Computed values

* BN, carbon at the nitrogen position (CN) in a sheet, 1 of 16 replaced: vdW-DF-C09 total spin magnetic moment of the cell 1 Bohr magnetons, largest atomic spin magnetic moment 0.446 Bohr magnetons
* monoclinic Nb2Ta2HfC5(010) (Cm, no. 8), 4.5-Å-thick slab: PET-OMAD-S (machine-learned potential) specific surface energy 1.76 J m-2
* monoclinic GeSiN2O (Cc, no. 9): r2SCAN meta-GGA (remark: doubtful: it includes the strain energy of another functional's geometry) heat of formation -1.28 eV atom⁻¹
* orthorhombic ordered Cd0.75Mg0.25S0.5Se0.5 (Cmm2, no. 35), neutral cadmium vacancy (VCd) (site 2 of 2), 32-atom simulation cell: r2SCAN meta-GGA total spin magnetic moment of the cell 1.925 Bohr magnetons, largest atomic spin magnetic moment 0.330 Bohr magnetons
* hexagonal InS (P6_3/mmc, no. 194), 2D slab, N = 3 layers: revPBE+D3(BJ) computed smallest direct gap 1.263 eV [measured: bulk InS (orthorhombic, Pnnm): smallest direct gap 2.58 eV (single crystal, 10 K, optical absorption)]
* triclinic PbC2O4 (P-1, no. 2): HSE06@PBE computed VBM–CBM gap 4.11 eV
* orthorhombic ordered W0.5Mo0.5Si2(100) (Cmmm, no. 65), 4.6-Å-thick slab: r2SCAN meta-GGA E_vac − EF 4.20 eV
* monoclinic SnSi2Ge3 (Cm, no. 8), antimony at the germanium position (SbGe) (site 6 of 6), 1 of 18 replaced: MACE-MPA-0 (machine-learned potential) substitution energy 0.40 eV
* orthorhombic ZnSiN2 (Pna21): DFT (PBE) cell volume per atom 10.6 A^3/atom
* AuPd, film, in (11-20) orientation,, around 8 Å thick, {110} surface in the parent cubic setting: r2SCAN meta-GGA N(E) within ~0.2 eV of EF 0.928 states/eV per atom
* orthorhombic AlLa3O6 (Cmc2_1, no. 36): r2SCAN meta-GGA unit-cell parameter a 9.357 Å, b 11.77 Å, c-axis length 5.633 Å, ρ 5.779 g/cc, avg. NN distance rNN 2.063 Å, average nearest-neighbor distance around La (CN = 7) 2.514 Å
* HfO2 (Pca21), (010) surface, 10.0 Å film: r2SCAN meta-GGA valence band maximum below the vacuum level 7.39 eV